Calculated properties

When Sn3Zn2Te5 [No. 166] (pressurized to 2 GPa) is calculated with PBEsol, the average DOS within approximately ±0.2 eV of the Fermi level is 0.201 states/eV per atom.

In experiments on MgZn2O3 (alloy, P63mc), the band gap is 3.99 eV (film, optical transmission). When MgZn2O3 [P3m1] is calculated with LAK, the calculated Eg is 1.91 eV.

When Hg2Be3Se3Te2 [Cm] (+1% uniaxial strain along [010]) is calculated with HSE06, the calculated lowest direct band-gap energy E_dir is 1.445 eV, the E_strained − E_unstrained is 0.528 meV per atom and the uniaxial stress (tension positive) is 0.718 GPa.

We ran r2SCAN on V3Pt [No. 221] and found that its ΔEf is -0.27 eV/atom.

We ran HSE06 on Zr3RhFe2Al3 [P-62m] and found that its calculated Eg is 0.00 eV.

We ran LDA on CsCN [No. 59] and found that its mean atomic volume is 27.9 Å3/atom.

We ran TASK on Ir2Rh4Al3Cd3 [No. 47] (lattice parameters set to Ir2Rh4Al3Ga3 values) and found that its average DOS within approximately ±0.4 eV of the Fermi level is 0.273 states/eV per atom.

In the lab, Pt (Fm-3m) shows a bulk modulus of 280.1 GPa (single crystal, adiabatic). We ran EAM (force field) on Pt [No. 166] and found that its bulk modulus B0 is 278 GPa.

When TaPtSe3Te [No. 8] is calculated with r2SCAN+rVV10, the calculated Eg is 0.00 eV.

When CdSb2 [No. 164] is calculated with PBEsol, the mean atomic volume is 27.1 Å3/atom.

When SrN6 (Fddd) is measured, the formation enthalpy is 8.8 kJ/mol (298 K). We ran LDA on SrN6 [No. 70] (remark: doubtful: it includes the strain energy of another functional's geometry) and found that its ΔEf is -0.47 eV/atom.

We ran PBEsol on Y4CuZn [No. 123] (lattice parameters set to Y4AgZn values) and found that its average DOS within approximately ±0.2 eV of the Fermi level is 1.355 states/eV per atom.

When LiZnSeH [No. 166] is calculated with TASK, the directional harmonic mean hole mass ⟨1/mh*⟩⁻¹ is 0.581 m₀.

We ran PBEsol on Fe3Co2 [No. 164] and found that its net magnetic moment μ is 2.27 μB/atom.

When InBiSb2S3Te3 [No. 8] (Cm ordering, 100% unlike pairs) is calculated with r2SCAN+D3(BJ), the ΔEf is -0.32 eV/atom.

When Nb4Cu3 [No. 191] is calculated with HSE06, the calculated Eg is 0.00 eV.

Experimentally, YTaO4 (phase not stated) has a density of 7.5 g/cm³ (Nb-activated phosphor). We ran r2SCAN on YTaO4 [P-4m2] and found that its a-axis lattice constant is 3.568 Å, its c-axis lattice parameter is 5.384 Å, its volumetric mass density is 8.085 g cm⁻³, its ⟨dNN⟩ is 2.099 Å, its shortest O–neighbor distance in the first coordination shell is 2.022 Å and its longest O–X distance (X = first-shell neighbor) is 2.571 Å.

When MgHf2Ni4Al [No. 164] is calculated with r2SCAN+rVV10 (remark: doubtful: it includes the strain energy of another functional's geometry), the ΔEf is -0.46 eV/atom.

We ran B3PW91 on Ba3SrNb2O9 [No. 164] (under uniaxial strain of +2.4% in the [11-20] direction, other dimensions fixed) and found that its calculated lowest direct band-gap energy E_dir is 4.718 eV.

When Na2BeGeP2 [No. 156] is calculated with SCAN, the electron effective mass is 0.40 m₀.

We ran r2SCAN on In3PAsSb [No. 6] and found that its shortest As–neighbor distance in the first coordination shell is 2.606 Å and its longest As–X distance (X = first-shell neighbor) is 2.691 Å.

We ran EAM (force field) on Co5PtCu [No. 107] and found that its lowest Γ-point phonon frequency excluding acoustic modes (imaginary reported as negative) is 68.74 cm-1.

We ran PET-OMat-S (machine-learned potential) on YRu3AlSb [P-6m2] and found that its mean atomic volume is 18.3 Å3/atom.

When Sc3Ru2Ga [P4/mmm] (-1% biaxial strain in the (001) plane) is calculated with r2SCAN, the relative change in the (001) interplanar spacing is 0.971 %.

We ran HSE06 on Li2BaSiO4 [No. 121] ((100) biaxial strain, ε = -1%) and found that its calculated lowest direct band-gap energy E_dir is 6.551 eV and its median optical excitation energy is 12.74 eV.

When AgTaO3 [No. 12] (pressurized to 6 GPa) is calculated with PBEsol, the directional harmonic mean hole mass ⟨1/mh*⟩⁻¹ is 1.441 m₀.

We ran r2SCAN on InSbO4 [No. 65] (lattice parameters set to BiSbO4 values) (remark: doubtful: the gap is so narrow that the bands may be crossed or inverted) and found that its calculated Eg is 0.02 eV.

When FeCo2Zn [No. 225] is calculated with WC, the average DOS within approximately ±0.2 eV of the Fermi level is 0.765 states/eV per atom, the average Fermi velocity is 2.578 10⁵ m/s, the spin polarization near EF is -49.38 % and the largest atomic spin magnetic moment is 2.675 μB.

We ran PET-OMat-S (machine-learned potential) on YBiTe [No. 129] and found that its polycrystalline shear modulus in the Voigt-Reuss-Hill approximation is 26.32 GPa, its E_VRH is 67.52 GPa, its C11 is 89.24 GPa, its C12 is 56.06 GPa, its C13 is 24.32 GPa and its C33 is 84.23 GPa.

When C8H7ClO2Ru [No. 2] ((001) biaxial strain, ε = +1%) is calculated with r2SCAN+D3(BJ), the mean atomic volume is 11.7 Å3/atom.

When Cr3Pd [No. 223] is calculated with r2SCAN+rVV10, the ΔEf is 0.47 eV/atom.

We ran M06-SX on Ba2UCrO6 [Fm-3m] (remark: doubtful) and found that its net magnetic moment μ is 0.20 μB/atom.